Simulation summary

HSE predicts that rhombohedral CrCl₃ has a calculated bandgap of 3.79 eV. In experiments on CrCl3 (R-3), the optical gap is 1.76 eV (single crystal, low-temperature absorbance).
GGA-PBE gives Ag2GeO2 in C2/c a calculated bandgap of 1.23 eV.
MS2 gives Pb2SeTe in R-3m (remark: doubtful: it includes the strain energy of another functional's geometry) a formation enthalpy of -0.44 eV per atom.
GGA-PBE gives tetragonal Li₂ClF in P4/mmm (+3% uniaxial strain along [100]) a lowest zone-center optical phonon frequency (negative if imaginary) of -258.1 cm^-1, a mean electronic dielectric constant ε∞ of 2.518 and a long-wavelength index of refraction (isotropic average) of 1.587.
GGA-PBEsol gives KLaHfO4 in P4/nmm a mean atomic volume of 15.4 A^3/atom.
GGA-PBEsol gives trigonal GaAl₂P₂As in P3m1 an elastic constant C33 of 160.6 GPa, an elastic constant C44 of 39.64 GPa, a Poisson's ratio (Voigt–Reuss–Hill average) of 0.264, a Vickers hardness predicted by an empirical model of 6.853 GPa, a longitudinal sound speed in the polycrystalline material of 6.438 km/s and a polycrystalline transverse sound velocity of 3.648 km/s.
PET-OMAD-S (machine-learned potential) gives tetragonal Al₂InScN₄ in I-4 (-2% biaxial strain in the (001) plane) an elastic strain energy of 5.838 meV/atom and a mean biaxial stress (tension positive) of -3.831 GPa.
PET-MAD-S 1.6 (machine-learned potential) gives tetragonal GeScBiTe₄ in I-4m2 a mean atomic volume of 32.1 A^3/atom.
SCAN predicts that In2Cd in I4/mmm (on the lattice of Hg2Cd) has a calculated bandgap of 0.00 eV.
HSE06@PBE predicts that thortveitite-type Lu₂Si₂O₇ has a calculated bandgap of 6.59 eV. Experiment gives it an optical gap of 7.15 eV (10 K, exciton peak in synchrotron VUV luminescence excitation).
PET-OMAD-S (machine-learned potential) gives orthorhombic HfZr₄O₁₀ in Immm a mean atomic volume of 10.8 A^3/atom.
GGA-PBE predicts that tetragonal Ga₂YLaO₆ in P4/mmm (at 12 GPa) has a ΔV/V0 of -5.718 %.
GGA-PBE gives TiRuO4 in Pmn21 (-0.75% uniaxial strain along [001]) a largest on-site spin moment of 0.129 μB.
r²SCAN predicts that orthorhombic B₄PAs₂Sb in Pmm2 has a calculated bandgap of 0.83 eV.
GGA-PBE predicts that MnP-type FeP (-1.5% biaxial strain in the (001) plane) has a magnetic moment of 0.00 μB/atom.
GGA-PBEsol predicts that an ultrathin sheet of Sb₂Te₃ (+1.5% biaxial strain in its plane) has a calculated bandgap of 0.53 eV.
SevenNet-0+D3(BJ) (machine-learned potential) gives monoclinic PtHfS₄ in P2/m a bulk modulus B0 of 54 GPa.
GGA-PBEsol gives tetragonal Zr₂SnBaO₆ in P4/mmm (at 4 GPa) a lattice constant a of 4.131 Å, a lattice parameter c of 8.255 Å, a volumetric mass density of 6.301 g/cm³ and an average nearest-neighbor distance ⟨dNN⟩ of 2.229 Å.
MACE-MPA-0 (machine-learned potential) predicts that orthorhombic TiSi in Cmmm (+2% uniaxial strain along [010], other dimensions held) (remark: without LO-TO splitting) has a highest optical phonon frequency at Γ of 367 cm^-1.
AM05 predicts that monoclinic FeRuBi₂O₆ in C2/m has a mean atomic volume of 12.1 A^3/atom.
GGA-PBE predicts that orthorhombic NbVO₄ in Cmmm has a magnetic moment of 0.32 μB/atom.
PET-OMat-S (machine-learned potential) gives HfGeN2 in C2/m a formation enthalpy of -0.65 eV per atom.
GGA-PBEsol gives monoclinic InCu₂ScO₄ in C2/m (remark: without LO-TO splitting) a highest optical phonon frequency at Γ of 676 cm^-1.
PET-MAD-S 1.6 (machine-learned potential) gives trigonal Nb₂TaHfN₄ in P3m1 (remark: without LO-TO splitting) a highest optical phonon frequency at Γ of 678 cm^-1.
GGA-PBE predicts that rhombohedral InTlHg₄Sr₂ in R-3m (remark: without LO-TO splitting) has a highest optical phonon frequency at Γ of 105 cm^-1.
GGA-PBEsol predicts that cubic Na₃SbO₄ in P-43n (-1% biaxial strain in the (111) plane) has a me* of 0.40 m_0.
optB88-vdW gives LaIBr in P-3m1 (P-3m1 order with 25% unlike pairs) a calculated bandgap of 0.00 eV.
CHGNet 0.3.0 (machine-learned potential) predicts that cubic Laves phase Al₂La has a mean atomic volume of 22.5 A^3/atom.
GGA-PBE gives rhombohedral GaInSc₃N₅ in R3m a calculated min. direct gap of 1.749 eV.
HSE06@PBE gives high quartz (SiO₂) (+3% biaxial strain in the (0001) plane, other dimensions held) a calculated min. direct gap of 7.431 eV. In the lab, unstrained SiO2 (P42/mnm) shows an optical gap of 8.75 eV (single crystal, 290 K, optical absorption threshold).
GGA-PBEsol predicts that NaZrAl4 in Pm has a N(E) within ~0.2 eV of EF of 0.507 states/eV per atom.
HSE predicts that cubic ZrTiSrBaO₆ in F-43m has a calculated min. direct gap of 3.935 eV.